Simulation summary

Within r²SCAN, La<sub>4</sub>As<sub>3</sub>Te [R-3m] (non-spin-polarized) is found to have a theoretical density of 6.11 g/cc, an energy of cohesion of 5.21 eV/atom and a density of states at the Fermi level of 0.28 per eV per atom.

calcium digermanide [I4<sub>1</sub>/amd] was studied in r²SCAN, where its theoretical density equals 4.48 g/cc, its energy of cohesion equals 3.71 eV/atom and its density of states at the Fermi level equals 0.35 per eV per atom.

Within PBE, YRh<sub>5</sub> [F-43m] is found to have a G-modulus of 13 GPa and a Young's modulus (Y) of 39 GPa.

Within PBE, Ba<sub>2</sub>Ag<sub>3</sub>P<sub>2</sub>I [R-3m] is found to have a theoretical density of 5.63 g/cc, an energy relative to competing phases of 65 meV per atom and an energy of cohesion of 3.19 eV/atom.

K2ZnSe2 [Ibam] was studied in r²SCAN+rVV10, where its computed energy gap equals 2.8 eV. When it is measured, the band gap is 3.4 eV (powder, diffuse reflectance).

LaCu2Ge2 [I4/mmm] was studied in PBE, where its cell volume per atom equals 18 Å3/atom.

DyPtCuGe<sub>2</sub> [P4/nmm] was studied in PBE, where its theoretical density equals 10.40 g/cc, its energy relative to competing phases equals -3 meV per atom and its density of states at the Fermi level equals 0.29 per eV per atom.

Within r²SCAN+rVV10, RaBaTe<sub>4</sub> [I422] is found to have a theoretical density of 6.05 g/cc, an energy relative to competing phases of 15 meV per atom and an energy of cohesion of 3.71 eV/atom.

Within r²SCAN, BaZnIn [P6<sub>3</sub>/mmc] is found to have a cell volume per atom of 32 Å3/atom.

silver chromium diselenide [R3m] was studied in r²SCAN, where its formation energy equals -0.6 eV/atom.

Mn<sub>3</sub>(CO<sub>3</sub>)<sub>2</sub>Br<sub>2</sub> [P-3] was studied in PBE, where its computed energy gap equals 1.6 eV.

Within r²SCAN, Ba<sub>2</sub>Al<sub>2</sub>ZrO<sub>7</sub> [C2/c] is found to have a theoretical density of 5.11 g/cc, an energy relative to competing phases of 70 meV per atom and an energy of cohesion of 6.44 eV/atom.